First-principles data

Task: estimate the LAK result for Al5GaP6 (C222, orthorhombic).
Answer: theoretical maximum bandgap in the neighbourhood of the Fermi energy 2.406 eV and theoretical energy gap between occupied and unoccupied states 2.406 eV

Q: What does AM05 give for the (010) facet of ordered Hf0.5Ti0.5Si2 (Amm2, orthorhombic) (film thickness 5.4 Å)?
A: The density of electronic states g(E) within roughly 0.2 eV on either side of the Fermi level is 0.800 states/eV per atom.

Task: estimate the GGA-PBEsol result for a free-standing 2D crystal of Mo4SSe3Te4.
Answer: average in-plane Young's modulus Y2D 102.7 N/m

Q: What does GGA-PBEsol give for Nb2C (P-3m1)?
A: The a is 3.108 Å and the cell length c is 4.947 Å.
In experiments on Nb2C (P-3m1), a = 3.128, c = 4.974 Å (Mo2C type, pseudohexagonal).

Task: estimate the DFT-LDA result for the (010) surface of RbCuBr3 (Pbcn) (18.3 Å film) (remark: not the ground state; doubtful: it includes the strain energy of another functional's geometry).
Answer: γ_surf 0.2 J m⁻²

Q: What does GGA-PBEsol give for the (10-10) surface of MgLiP (P-62m) (17.0 Å film)?
A: The theoretical Eg is 0.4 eV.
In experiments on bulk MgLiP (cubic MgAgAs type (C1b, half-Heusler), F-43m), the band gap is 2.3 eV (powder, 300 K, UV-Vis diffuse reflectance).

Task: estimate the GGA-PBE result for a Se substitutional on Br in cesium silver indium bromide (I4/mmm, tetragonal) (site fraction 1/18).
Answer: ⟨d⟩ from the doped site to its 2 NNs 2.524 Å and volume change per atom 6.694 %

Q: What does HSE give for Cd2GeO6Sn (R3, rhombohedral)?
A: The theoretical maximum bandgap in the neighbourhood of the Fermi energy is 2.188 eV and the theoretical energy gap between occupied and unoccupied states is 2.188 eV.

Q: What does HSEsol give for a free-standing 2D crystal of BrPZn2 (R3m, rhombohedral) (4 ML)?
A: The theoretical Eg is 0.4 eV.

Task: estimate the GGA-PBEsol result for Ta6CN2 (P312).
Answer: density 15.70 g/cm³, mean nearest-neighbour distance 2.150 Å, a 5.294 Å, cell length c 4.904 Å, average distance from N to its 6 nearest neighbors 2.150 Å and average distance from C to its 6 nearest neighbors 2.157 Å

Q: What does GGA-PBE give for the (110) facet of N2OTi2 (Cmc21, orthorhombic) (film thickness 5.2 Å)?
A: The mean nearest-neighbour distance is 1.813 Å, the film thickness (nucleus to nucleus) is 3.269 Å and the shortest interatomic distance is 1.767 Å.

Task: estimate the r²SCAN result for the (100) facet of Ge3IrLa (I4mm, tetragonal) (film thickness 6.6 Å).
Answer: γ_surf 1.1 J m⁻²

Task: estimate the PBE+D2 result for B substituting for P in MnCoP (Pnma) (25% B).
Answer: density of electronic states g(E) within roughly 0.4 eV on either side of the Fermi level 0.654 states/eV per atom, spin polarization near the Fermi level -3.32 %, total spin magnetic moment of the cell 11.49 μ_B and maximum local spin moment 2.564 μ_B

Task: estimate the DFT-LDA result for a Ti substitutional on Sb in AlSbSe3 (P3m1, trigonal) (14.3% Ti doping) (remark: doubtful: the moment doesn't fit the electron count, so bands are partly filled on this k-mesh).
Answer: total spin magnetic moment of the cell 0.756 μ_B and maximum local spin moment 0.475 μ_B

Q: What does GGA-PBEsol give for a neutral Ni antisite on the Sc site in MgCu2-type Ni2Sc (periodic cell with 24 atoms)?
A: The density of electronic states g(E) within roughly 0.4 eV on either side of the Fermi level is 0.835 states/eV per atom.

Task: estimate the GGA-PBE result for the (11-20) facet of BrHg2P (R3m, rhombohedral) (film thickness 6.5 Å).
Answer: γ_surf 0.0 J m⁻²